Calculated properties

According to r2SCAN+rVV10, the (01-12) surface of AcMg2Bi2 in P-3m1 has a vacuum work function of 3.6 eV.
According to DFT-r2SCAN, Zr3AlN (zirconium aluminum nitride) in Cmcm has an electrical resistivity of a square nanowire 8 nm wide at 300 K (r2SCAN, with any SOC correction) of 21.6 uOhm cm, a Drude relaxation time at 300 K of 11.1 fs, a Ziman resistivity ρ_e-ph at T = 77 K (r²SCAN plus SOC correction, if any) of 3.80 uOhm cm, a plasma energy ħω_p (r2SCAN) of 3.73 eV, a temperature coefficient of the phonon-limited resistivity at 300 K (r2SCAN, with any spin-orbit correction) of 0.389 % per K and a ratio of worst-direction to best-direction resistivity in r2SCAN, after any SOC correction of 7.54.
At the B3LYP level, AlLiNaBTe4 in I-4 (remark: without LO-TO splitting) shows a highest Γ-point phonon frequency of 494 cm-1.
At the r2SCAN+U level, Fe4B6O13 in Cm shows a bulk elastic modulus of 68 GPa.
At the DFT-r2SCAN level, Y2CrO5 (yttrium chromium oxide) in Pnma shows a mass density of 4.91 g/cm3, an energy relative to competing phases of 14 meV/atom and a crystal binding energy relative to isolated atoms of 6.51 eV/atom.
Measurements on SrSc2O4 (Pnma) find a density of 4.59 g/cm³. According to DFT-r2SCAN, SrSc2O4 in Pnma has a mass density of 4.60 g/cm3, an energy relative to competing phases of -42 meV/atom and a crystal binding energy relative to isolated atoms of 6.68 eV/atom.
Measurements on CuCrS2 (R3m) find a band gap of 0.83 eV (nanostructure, UV-vis-NIR absorption). At the DFT-HSE06 level, copper chromium disulfide (CuCrS2) in R-3m shows a calculated energy gap of 2.0 eV.
According to DFT-HSE06, Sr6La2Al4O15 (strontium lanthanum aluminum oxide) in Cc has a calculated E_g (direct) of 5.57 eV, a mass density of 5.01 g/cm3 and an energy relative to competing phases of 30 meV/atom.